First-principles data

Calculations on Se(Cl) in rock-salt cesium chloride [Fm-3m] (1/16 substitution) with DFT (PBE) yield a lattice constant a of 7.101 Å, a mean distance from the doped site to its 6 nearest neighbours of 3.636 Å and a change in volume per atom of 1.082 %. With DFT (PBE), we obtain for a (100) thin film of Mg3 O4 Zn1 (around 8 Å in thickness) a lattice constant a of 4.268 Å, a lattice constant b of 8.558 Å, a mean distance to the nearest neighbour of 2.114 Å and a height between the outermost atoms of 6.545 Å. With DFT (PBEsol), we obtain for Au(Pt) in orthorhombic Mo1 Pt1 [Pmma] (with 12.5% gold) a lattice constant a of 4.467 Å, a lattice constant b of 2.728 Å, a lattice constant c of 4.922 Å, a mean distance from the doped site to its 12 nearest neighbours of 2.790 Å and a change in volume per atom of 0.819 %. With DFT (PBEsol), we obtain for CrFeTe2 [P-3m1] a lattice constant a of 4.006 Å, a lattice constant c of 5.330 Å, a density of 8.139 g/cm³, a mean distance to the nearest neighbour of 2.626 Å and a shortest distance between two atoms of 2.612 Å. With DFT (PBEsol), we obtain for rhombohedral Ni1 Pd1 Si4 [R-3m] a lattice constant a of 3.936 Å, a lattice constant c of 19.42 Å, a density of 5.305 g/cm³, a mean distance to the nearest neighbour of 2.364 Å and a shortest distance between two atoms of 2.320 Å. Calculations on trigonal Ge2 Si1 Sn1 [P3m1] with DFT (PBE) yield a lattice constant a of 4.180 Å and a lattice constant c of 20.51 Å. Calculations on trigonal Cl5 I1 Mg3 [P31m] with r2SCAN+D3(BJ) yield a lattice constant a of 6.404 Å and a lattice constant c of 6.278 Å. Calculations on alpha-quartz GeO2 [P3121] with DFT (PBEsol) yield a lattice constant a of 4.988 Å, a lattice constant c of 5.691 Å, a density of 4.251 g/cm³, a mean distance to the nearest neighbour of 1.752 Å and a mean distance from Ge to its 4 nearest neighbours of 1.755 Å. Experiment gives it a = 4.987, c = 5.652 Å (alpha-quartz type, 300 K, diffraction) and a density of 4.21 g/cm³ (trigonal). Calculations on beta-Ga2O3 [C2/m] with r2SCAN meta-GGA yield a lattice constant a of 12.26 Å, a lattice constant b of 3.039 Å, a lattice constant c of 5.808 Å, a density of 5.926 g/cm³, a mean distance to the nearest neighbour of 1.862 Å and a β of the conventional cell of 103.8 °. Experiment gives it a = 4.982, c = 13.433 Å (298 K, on the paper's own axes) and a density of 5.88 g/cm³ (beta). With DFT (PBEsol), we obtain for tetragonal NaC (sodium carbide) [I4_1/acd] a lattice constant a of 6.718 Å, a lattice constant c of 12.50 Å, a density of 1.649 g/cm³, a mean distance to the nearest neighbour of 1.927 Å and a shortest distance between two atoms of 1.262 Å. Experiment gives NaC (I41/acd) a = 6.743, c = 12.674 Å (diffraction) and a density of 1.575 g/cm³ (tetragonal). Calculations on trigonal As1 In3 Sb2 [P-3m1] with DFT (PBEsol) yield a lattice constant a of 4.102 Å and a lattice constant c of 10.63 Å. Calculations on monoclinic Nb2 S1 Se7 Ta2 [Cm] with PBE+D3(BJ) yield a lattice constant a of 11.80 Å, a lattice constant b of 6.813 Å, a lattice constant c of 6.581 Å, a density of 7.443 g/cm³, a mean distance to the nearest neighbour of 2.549 Å and a β of the conventional cell of 107.2 °. Calculations on Cl(Se) in 2H-WSSe (1/8 substitution) with PBE+D3(BJ) yield a lattice constant a of 3.198 Å, a lattice constant c of 12.47 Å, a mean distance from the doped site to its 3 nearest neighbours of 2.508 Å and a change in volume per atom of -0.655 %. With r2SCAN meta-GGA, we obtain for Cd substituting for Al (next to 4 Cu and 4 Ir) in IrCoCuAl3 [P4mm] (1 in 12) a lattice constant a of 2.927 Å, a lattice constant c of 9.032 Å, a mean distance from the doped site to its 8 nearest neighbours of 2.717 Å and a change in volume per atom of 2.369 %. With r2SCAN meta-GGA, we obtain for As substituting for N (site 1 of 6) in In5AlN6 [P3m1] (1 in 18) a lattice constant a of 3.513 Å, a lattice constant c of 17.18 Å, a mean distance from the doped site to its 4 nearest neighbours of 2.499 Å and a change in volume per atom of 3.672 %. With DFT (PBEsol), we obtain for trigonal Cu2 Ga1 In1 O4 [P-3m1] a lattice constant a of 3.138 Å, a lattice constant c of 11.54 Å, a density of 6.338 g/cm³, a mean distance to the nearest neighbour of 1.899 Å and a shortest distance between two atoms of 1.833 Å. With DFT (PBEsol), we obtain for Al(Si) in stishovite (silicon dioxide) [P4_2/mnm] (1/8 substitution) a lattice constant a of 4.217 Å, a lattice constant c of 2.701 Å, a mean distance from the doped site to its 6 nearest neighbours of 1.858 Å and a change in volume per atom of 1.738 %. With DFT (PBEsol), we obtain for Cl substituting for Se in a sheet of HfNbSeSTe2 (1 in 6) a lattice constant a of 7.125 Å, a lattice constant b of 12.52 Å, a height between the outermost atoms of 3.920 Å, a mean distance from the doped site to its 3 nearest neighbours of 2.696 Å and a change in area per atom of -0.486 %. With rVV10, we obtain for Fe(W) in trigonal Mo3 Se2 Te6 W1 [P3m1] (1/4 substitution) a lattice constant a of 3.541 Å, a lattice constant c of 27.87 Å, a mean distance from the doped site to its 6 nearest neighbours of 2.633 Å and a change in volume per atom of 0.034 %. With DFT (PBE), we obtain for O substituting for F in RhF3 [R-3c] (4.17% O) a lattice constant a of 4.989 Å, a lattice constant c of 13.72 Å, a mean distance from the doped site to its 2 nearest neighbours of 1.880 Å and a change in volume per atom of -0.296 %. Calculations on monoclinic N8 Pb3 Si3 [C2] with DFT (PBEsol) yield a lattice constant a of 9.826 Å, a lattice constant b of 7.197 Å, a lattice constant c of 6.810 Å, a density of 7.494 g/cm³, a mean distance to the nearest neighbour of 1.821 Å and a β of the conventional cell of 131.2 °. With PBE+D3(BJ), we obtain for monoclinic Bi2 S3 Sb2 Te3 [Cm] a lattice constant a of 19.79 Å, a lattice constant b of 4.137 Å, a lattice constant c of 7.091 Å, a density of 6.611 g/cm³, a mean distance to the nearest neighbour of 2.808 Å and a β of the conventional cell of 99.30 °. Calculations on P(S) in demicheleite-(Cl) (bismuth sulfide chloride) (1/8 substitution) with PBE+D3(BJ) yield a lattice constant a of 7.899 Å, a lattice constant b of 4.010 Å, a lattice constant c of 9.499 Å, a mean distance from the doped site to its 3 nearest neighbours of 2.705 Å and a change in volume per atom of -0.760 %. Calculations on Na2MoO4 [I41/amd] with r2SCAN meta-GGA yield a lattice constant a of 6.400 Å and a lattice constant c of 9.058 Å.